Simulation summary

Q: What does vdW-DF3-opt2 give for CsPb2F5 (space group I4/mmm)?
A: The C33 is 35.45 GPa, the C44 is 1.23 GPa and the Poisson's ratio from the Hill-averaged bulk and shear moduli is 0.374.

Task: estimate the DFT (PBEsol) result for La2TiZnSb2O2 (space group P-4m2).
Answer: C33 86.52 GPa, C44 35.39 GPa, Poisson's ratio from the Hill-averaged bulk and shear moduli 0.285, aggregate compressional wave velocity VP 4.325 km/s, vt (polycrystal) 2.373 km/s and Debye temperature (elastic) 286.6 K

Task: estimate the r2SCAN meta-GGA result for NiAg6Al (space group P4/mmm).
Answer: C33 142.1 GPa, C44 52.63 GPa and Poisson's ratio from the Hill-averaged bulk and shear moduli 0.372

Q: What does r2SCAN meta-GGA give for HfRh4Cu2Si (space group P4/mmm)?
A: The C33 is 264.8 GPa, the C44 is 115.1 GPa, the Poisson's ratio from the Hill-averaged bulk and shear moduli is 0.343, the aggregate compressional wave velocity VP is 5.361 km/s, the vt (polycrystal) is 2.623 km/s and the Debye temperature (elastic) is 367.4 K.

Q: What does HSE12s give for Ta3Mo5 (space group P4/mmm)?
A: The C33 is 438.8 GPa, the C44 is 74.05 GPa, the Poisson's ratio from the Hill-averaged bulk and shear moduli is 0.326, the aggregate compressional wave velocity VP is 5.522 km/s, the vt (polycrystal) is 2.808 km/s and the Debye temperature (elastic) is 370.3 K.

Q: What does HISS+SOC give for GaAsS4 (space group I-4) (lattice parameters set to InAsS4 values)?
A: The C33 is 38.73 GPa, the C44 is 19.70 GPa, the Poisson's ratio from the Hill-averaged bulk and shear moduli is 0.146, the aggregate compressional wave velocity VP is 3.425 km/s, the vt (polycrystal) is 2.205 km/s and the Debye temperature (elastic) is 242.3 K.

Task: estimate the DFT (PBEsol) result for ordered Si0.125Ge0.875 (space group P-4m2).
Answer: C33 121.3 GPa, C44 61.80 GPa, Poisson's ratio from the Hill-averaged bulk and shear moduli 0.216, Vickers hardness predicted by an empirical model 7.614 GPa, aggregate compressional wave velocity VP 5.314 km/s and vt (polycrystal) 3.197 km/s

Q: What does r2SCAN meta-GGA give for CsPdO6Cl (space group P312)?
A: The C33 is 75.67 GPa, the C44 is 12.55 GPa, the Poisson's ratio from the Hill-averaged bulk and shear moduli is 0.310, the aggregate compressional wave velocity VP is 4.761 km/s, the vt (polycrystal) is 2.497 km/s and the Debye temperature (elastic) is 333.8 K.

Task: estimate the DFT (PBEsol) result for CuVF6 (space group R-3).
Answer: C33 77.47 GPa, C44 28.13 GPa, Poisson's ratio from the Hill-averaged bulk and shear moduli 0.191, aggregate compressional wave velocity VP 3.773 km/s, vt (polycrystal) 2.332 km/s and Debye temperature (elastic) 333.6 K

Task: estimate the DFT (PBEsol) result for Nb5Se4 (space group I4/m) (lattice parameters set to Hf5Se4 values).
Answer: C33 137.9 GPa, C44 56.62 GPa, Poisson's ratio from the Hill-averaged bulk and shear moduli 0.192, aggregate compressional wave velocity VP 4.206 km/s, vt (polycrystal) 2.598 km/s and Debye temperature (elastic) 311.5 K
Experiment gives unstrained Nb5Se4 (I4/m) a Debye temperature of 298 K (polycrystal, calorimetric, low-temperature heat capacity).

Task: estimate the r2SCAN meta-GGA result for Pd4Ag2AlZn (space group P4/mmm).
Answer: C33 177.4 GPa, C44 75.14 GPa, Poisson's ratio from the Hill-averaged bulk and shear moduli 0.338, aggregate compressional wave velocity VP 4.625 km/s, vt (polycrystal) 2.288 km/s and Debye temperature (elastic) 310.0 K

Q: What does r2SCAN meta-GGA give for TiAg2Al (space group P4/mmm)?
A: The C33 is 134.1 GPa, the C44 is 77.69 GPa, the max. atomic spin moment ms is 1.061 μ_B, the Poisson's ratio from the Hill-averaged bulk and shear moduli is 0.316, the aggregate compressional wave velocity VP is 4.965 km/s and the vt (polycrystal) is 2.575 km/s.